* NiO (R-3m, rhombohedral), neutral interstitial oxygen (O_i), 28-atom host supercell: AM05 net spin moment of the cell 0.000 μB, largest spin moment on one atom 1.141 μB
* In2CS (P3m1, trigonal): GGA-PBEsol (remark: without LO-TO splitting) highest zone-center phonon 535 cm-1
* MgAlInS4 (Imma, orthorhombic): r²SCAN computed band gap 2.1 eV
* omega-Zr (P6/mmm), Ti substituting for Zr (11-fold site), 11.1% Ti: GGA-PBEsol density of states within about 0.4 eV of the Fermi level 1.088 states/eV per atom
* BaFeO3 (Pm-3m, cubic): MACE-MPA-0 (machine-learned potential) volume 13 Å³/atom [expt.: BaFeO3 (R3m): volume = 13.08 Å³/atom (293 K, diffraction)]
* Cs2SnCl6 (Fm-3m, cubic), neutral hydrogen at an interstitial site (H_i), 36-atom simulation cell, with respect to the elemental phases: GGA-PBEsol (remark: doubtful: it includes the strain energy of another functional's geometry) formation energy 0.9 eV
* double perovskite Ba2MgWO6: GGA-PBE computed widest gap near the Fermi level 2.875 eV, computed gap between filled and empty levels 2.875 eV
* Sn5Ge3Si2 (R3m), Al substituting for Sn (next to 3 Ge and 1 Sn), 20% Al: r²SCAN lattice constant a 4.194 Å, lattice constant c 53.03 Å, mean distance from the doped site to its 4 nearest neighbours 2.553 Å, change in volume per atom -4.417 %
* zinc-blende GaP(110) surface (F-43m, cubic), slab thickness = 5.8 Å: r²SCAN surface energy 1.0 J/m2 [expt.: surface energy = 1.5 J/m² (single crystal, (110) face, indentation bend fracture)]
* Ta2Sn2Se7S, two-dimensional crystal: GGA-PBE (remark: doubtful: it includes the strain energy of another functional's geometry) energy of mixing from TaSnS4 and TaSnSe4 as such sheets -4.628 meV/atom
* Ba2CdAs2 (Cmc21): PET-MAD-S 1.6 (machine-learned potential) volume 33 Å³/atom [expt.: volume = 32.18 Å³/atom (150 K, diffraction)]
* W2S3Se (C2/m), sheet, 1 layer: r2SCAN+D3(BJ)-ATM cleavage energy 0.3 J/m2
* KLaTi2O6(100) surface (I-42m, tetragonal), slab thickness = 11.1 Å: GGA-PBEsol computed smallest direct gap 2.324 eV
* CsCrS2(11-20) surface (R-3m, rhombohedral), slab thickness = 5.5 Å: r²SCAN surface energy 0.5 J/m2
* Co3NiCu2 (C2/m, monoclinic): GGA-PBE density of states within about 0.2 eV of the Fermi level 1.320 states/eV per atom, spin polarisation near the Fermi level -75.28 %, largest spin moment on one atom 1.746 μB
* monoclinic ZrO2(010) surface (P21/c, monoclinic), slab thickness = 5.2 Å: HSE06@PBE computed band gap 3.7 eV [expt.: bulk ZrO2 (P21/c): band gap = 5.5 eV]